DFT results

Al4Mg [P-3m1]
functional: r2SCAN+rVV10
density: 2.58 g/cm³
energy above competing phases: 59 meV/atom
cohesive energy: 3.30 eV/atom
states at Fermi level: 0.35 per eV per atom

AsSbTe3 (100) surface [C2/m]
functional: r2SCAN+rVV10
ionization potential: 5.02 eV

Sc2Se4Sr [Pnma]
functional: DFT-HSE06
theoretical band gap: 1.80 eV

Cu4Te5Se [Pmmn]
functional: phonons alone in r2SCAN, at 300 K
mean free path of electrons at 300 K in r2SCAN: 2.8 nm

Al4Ir3Os (100) surface [Im-3m]
functional: DFT-PBEsol
surface energy: 3.13 J/m²

Cr4Al3B4 [Immm]
functional: DFT-r2SCAN
bulk modulus: 202 GPa

NbP4Si2 [R3m]
functional: r2SCAN+D4
bulk modulus: 51 GPa

AgSbS2 (silver antimony sulfide) [Cm]
functional: DFT-HSE06
net magnetic moment: 0.00 μB per atom

Al10Li5N20Nb3V2 (10-3) surface [P2_1]
functional: DFT-r2SCAN
surface energy: 1.70 J/m²

Bi2Pb12Se15 [I4/m]
functional: r2SCAN+rVV10
shear modulus: 26 GPa
Young's modulus: 67 GPa

Be3Ge2O7 [P2_1]
functional: DFT-r2SCAN
volume: 9.7 Å³ per atom

MoTcW2 (110) surface [Fm-3m]
functional: DFT-PBEsol
work function: 4.88 eV

BiLa2NaSSe [P-3m1]
functional: rev-vdW-DF2
density: 5.78 g/cm³
energy above competing phases: 33 meV/atom

AsCsSe4Sr [Pnma]
functional: r2SCAN+rVV10
bulk modulus: 19 GPa

MoOs4Ru3 [P-6m2]
functional: time-dependent LDA
main peak of electron energy loss by TDDFT: 30.0 eV

LuCuZn2Te4 [R3m]
functional: HSE06 with spin-orbit coupling where it matters, over all directions
mean electron effective mass: 0.47 electron masses

Bi2Ti4O11 (bismuth tetratitanate) [C2/c]
functional: DFT-HSE06
net magnetic moment: 0.00 μB per atom

LiNbO3-type zinc metastannate (01-15) surface [R3c]
functional: DFT-r2SCAN
remark: may be polar
surface energy: 1.65 J/m²

YCoAl5 [P4/mmm]
functional: DFT-r2SCAN
net magnetic moment: 0.00 μB per atom

BeHg4Te5 [I-4]
functional: r2SCAN+rVV10
formation energy: -0.21 eV per atom

F10Si3 [C2]
functional: r2SCAN with independent particles and HSE06's gap, where absorption reaches 1 per μm
photon energy at which absorption reaches 1 per μm: 3.26 eV

Al3F12MgNO [R3m]
functional: the Bethe-Salpeter equation for an X-ray absorption spectrum (on r2SCAN's bands)
cross-section at the first peak of the N K edge by the Bethe-Salpeter equation: 17.52 Mb

ScTe (scandium monotelluride) [P6_3/mmc]
functional: DFT-r2SCAN
spin polarisation of the current, negative for the minority spin: 0.00 %
lowest plasma frequency of any direction: 1.73 eV
highest plasma frequency of any direction: 2.49 eV
resistivity times mean free path: 31.1 10⁻¹⁶ Ω m²
resistivity times mean free path, along the best axis: 27.3 10⁻¹⁶ Ω m²
resistivity times mean free path, along the worst axis: 42.7 10⁻¹⁶ Ω m²

Nd4NiO13Si3 [P6_3]
functional: DFT-r2SCAN
volume: 12.6 Å³ per atom

B3Be2C2N7 [P1]
functional: rev-vdW-DF2
density: 2.28 g/cm³
energy above competing phases: 30 meV/atom

Cs7Cu7O16 [P-1]
functional: r2SCAN+U
net magnetic moment: 0.00 μB per atom

HfN4Nb4O8Ti (311) surface [P2_1]
functional: DFT-r2SCAN
surface energy: 1.36 J/m²

SiO2 (silica) [R32]
functional: DFT-r2SCAN
volume: 15.8 Å³ per atom
measured: SiO2 (P3121): volume 12.56 Å³/atom (diffraction)

Re3TiW6 [P4/mmm], wavelength: 633, thickness: 10
functional: DFT-PBEsol
least plasma energy over polarisations: 3.52 eV
ratio of the second-greatest to the greatest of the three principal plasma energies: 1
reflectance at 633 nm: 54 %
plasmonic quality −ε1/ε2 at 633 nm: 0.00
lightness L*: 78
redness a*: 3

Ca4InO5 [I4/m]
functional: DFT-r2SCAN
width of the clear window above the lowest plasmon: 1.94 eV
width of the hyperbolic range of photon energy: 1.49 eV
chroma C*: 7
lightness L*: 38
redness a*: 3
yellowness b*: -6

ordered W0.5Mo0.5Si2 [P4/mmm], gap: HSE06, wavelength: 365, period: 100, width: 30, height: 150
functional: an index that was given by hand
remark: with an index that was given by hand
wire-grid extinction ratio at 365 nm: 53.4 dB
wire-grid transmittance at 365 nm: 58 %
film's refractive index n at 365 nm: 4.00
film's extinction coefficient k at 365 nm: 2.75

orthorhombic Al6Mn
functional: DFT-r2SCAN
bulk modulus: 91 GPa